Simulation summary

[r2SCAN] triclinic LiMn2O8P2 [P1] (remark: the magnetic order is undecided): net magnetization = 0.69 μ_B/atom
[r2SCAN] trigonal BaLi2MgO8P2 [P-3]: net magnetization = 0.00 μ_B/atom
[HSE06] monoclinic AuLaO3 [C2/c]: net magnetization = 0.00 μ_B/atom
[r2SCAN+rVV10] monoclinic CoRh2Se4 [C2/m]: mass per unit volume = 7.54 g/cm³, formation energy with respect to competing phases = 17 meV atom⁻¹, cohesive energy per atom = 4.36 eV per atom, density of states at the Fermi energy = 0.04 per eV per atom
[HSEsol] Sn2SI2 [C2/m]: computed smallest direct band-gap energy E_g,dir = 1.98 eV, computed band gap in the presence of spin-orbit coupling = 1.78 eV, mass per unit volume = 4.93 g/cm³, formation energy with respect to competing phases = -1 meV atom⁻¹ [observed: Sn2SI2 (β, orthorhombic): density 5.32 g/cm³ (X-ray density)]
[PBE] orthorhombic LiNi3Sb3Ti2 [Imm2], no spin: enthalpy of formation = -0.61 eV per atom
[PBE] tetragonal IrRhSi2Y [P4/nmm]: mass per unit volume = 8.84 g/cm³, formation energy with respect to competing phases = 5 meV atom⁻¹, cohesive energy per atom = 6.38 eV per atom, density of states at the Fermi energy = 0.43 per eV per atom
[rev-vdW-DF2] monoclinic Na2S3Zr [C2/m]: volume = 20.8 Å^3/atom
[HSE06] tetragonal F4NaSc [I41/a]: computed smallest direct band-gap energy E_g,dir = 8.68 eV
[PBEsol+DMFT at 600 K] scacchite (Cl2Mn), double counting: following, kelvin: 600: DMFT magnetic-ion character of the band-edge states (lesser of the two edge values, 0 if there is no gap or a broad band defines it) = 46 %, average long-lived magnetic moment of the Mn atoms from DMFT = 4.9 μ_B
[a Pourbaix diagram (r2SCAN+rVV10, with tabulated energies of ions and oxides)] Hg3Te2Se [P31]: maximum fraction of atoms other than O and H dissolved or released as gas at pH 1 between −0.7 and 0.7 V = 67 %, V(O-containing solid products)/V(parent) at maximum ΔG_pbx over −0.7 to 0.7 V, pH 1 = 0.0, largest thermodynamic driving force for aqueous decomposition at pH 1 over the −0.7 to 0.7 V potential window = 0.38 eV per atom
[r2SCAN] hexagonal CuF3 [P6/mmm]: mass per unit volume = 3.61 g/cm³, cohesive energy per atom = 3.26 eV per atom
[PBE] TcN [P42/mmc]: net magnetization = 0.00 μ_B/atom
[PBE] monoclinic K2OS2Ti [Cc]: computed band gap = 1.86 eV
[r2SCAN] monoclinic Lu2NpPt5Sc2 [P21/m] (remark: the magnetic order is undecided): maximum atomic magnetic moment μ_max = 3.56 μ_B, volume magnetization μ_0M = 0.23 T, abs((N_↑ − N_↓)/(N_↑ + N_↓)) at E_F = 6 %
[PBE] YAuGe [P63mc]: enthalpy of formation = -0.85 eV per atom
[r2SCAN] orthorhombic Li2S [Pnma]: volume = 14.4 Å^3/atom [observed: Li2S (Fm-3m): volume 15.62 Å³/atom (diffraction)]
[HSE06] cubic double perovskite MnMoO6Sr2: computed smallest direct band-gap energy E_g,dir = 1.94 eV, mass per unit volume = 5.46 g/cm³ [observed: density 5.516 g/cm³ ((NH4)3FeF6 type, X-ray density)]
[PBE] Li2ZrTeO6 [R3]: bulk modulus = 123 GPa
[r2SCAN+rVV10] trigonal Cl2S8VW4 [P3m1]: computed band gap = 0.63 eV
[PBE] YOsC [P42/mmc]: mass per unit volume = 9.72 g/cm³, cohesive energy per atom = 7.01 eV per atom, density of states at the Fermi energy = 0.52 per eV per atom
[r2SCAN+U] triclinic K8Mo3Ni2O16 [P-1]: mass per unit volume = 3.14 g/cm³, formation energy with respect to competing phases = 46 meV atom⁻¹
[r2SCAN] tetragonal BePd2 [I4/mmm]: computed band gap = 0.00 eV
[r2SCAN] monoclinic Cd3MnSe2Te2 [C2]: maximum atomic magnetic moment μ_max = 4.30 μ_B, volume magnetization μ_0M = 0.00 T, E(lowest non-FM order) − E(FM) = -7 meV per magnetic atom
[r2SCAN] rhombohedral CuKSe [R3m]: volume = 25.7 Å^3/atom [observed: CuKSe (P63/mmc): volume 24.06 Å³/atom (diffraction)]
[r2SCAN] monoclinic Cl4Fe2O [C2/m]: mass per unit volume = 2.37 g/cm³, cohesive energy per atom = 3.66 eV per atom
[r2SCAN+U] monoclinic Ba2CoMnO6 [P2/c]: net magnetization = 0.00 μ_B/atom
[r2SCAN+rVV10] orthorhombic Ca2S5Y2 [Cmc21]: net magnetization = 0.00 μ_B/atom
[r2SCAN] CsSiBS4 [I-4]: net magnetization = 0.00 μ_B/atom
[PBEsol] cubic CaF6Hf, compare: unasked: V_PBEsol = 19.13 Å^3/atom, E_f (PBEsol) = -3.860 eV per atom
[r2SCAN+rVV10] trigonal Cr2Cs3F6H3 [P3m1]: mass per unit volume = 4.29 g/cm³, formation energy with respect to competing phases = 67 meV atom⁻¹, cohesive energy per atom = 3.78 eV per atom
[r2SCAN+rVV10] tetragonal O3PbV: mass per unit volume = 7.71 g/cm³, formation energy with respect to competing phases = 18 meV atom⁻¹, cohesive energy per atom = 5.49 eV per atom